Simulation summary

## Cd₂Si₂AsP₃ in C2
r²SCAN+rVV10 results
modulus of elasticity in shear: 40 GPa
Young modulus: 103 GPa

## Y2MgPd2 in P4/mbm
r²SCAN results
modulus of elasticity in shear: 27 GPa
Young modulus: 72 GPa

## Ti₂GeH in I4/mcm
r²SCAN results
modulus of elasticity in shear: 105 GPa
Young modulus: 255 GPa

## GdPd3 in Pm-3m
phonons alone in PBEsol, with the spins held in order, at 300 K results
phonon-limited electron mean free path at 300 K: 20.5 nm
phonon-limited electrical resistivity at 300 K: 9.83 μΩ cm

## Al₂GeS in I4̄2d
HSE06 results
calculated Eg (direct): 2.13 eV
density ρ: 3.00 g/cm³
ΔE vs. competing phases: 47 meV atom⁻¹

## (104)-oriented Ba₃LaAu₄ surface in P4/mmm
r²SCAN results
surface energy γ: 0.6 J/m2

## Bi3SbSe6 in P21/m, (10-3) surface
r²SCAN+rVV10 results
surface energy γ: 0.3 J/m2

## Mg₂Ge₂AsP₃ in C2
r²SCAN results
net spin moment: 0.0 μ_B/atom

## LaGaSn in Cmcm
r²SCAN+rVV10 results
density ρ: 6.43 g/cm³
ΔE vs. competing phases: 282 meV atom⁻¹
cohesive energy Ec: 4.10 eV per atom
density of states at the Fermi level: 0.93 per eV per atom

## (112)-oriented Zr₄Al₂S surface in I4̄2d
r²SCAN results
surface energy γ: 1.4 J/m2

## fcc Cu
r²SCAN results
density ρ: 9.23 g/cm³
ΔE vs. competing phases: 0 meV atom⁻¹
cohesive energy Ec: 3.89 eV per atom
density of states at the Fermi level: 0.28 per eV per atom
experimental value: density 8.92 g/cm³ (cubic, 293 K), cohesive energy 81 kcal/mol (fcc)

## KTlCl₄ in I4₁/a
r²SCAN+rVV10 results
ΔHf: -1.4 eV per atom

## K₂CrO₄ in Pnma
HSE06 results
calculated band-gap energy: 4.5 eV

## inverse Heusler Fe₂CoSi in F4̄3m
r²SCAN results
net spin moment: 1.3 μ_B/atom
experimental value: saturation moment per atom 1.3 μB (polycrystal, 1.8 K, SQUID magnetometry)

## (102)-oriented MgHgZn₂S₄ surface in I4̄
r²SCAN results
surface energy γ: 0.5 J/m2

## NbPt6Ga in P4/mmm
r²SCAN results
ΔHf: -0.6 eV per atom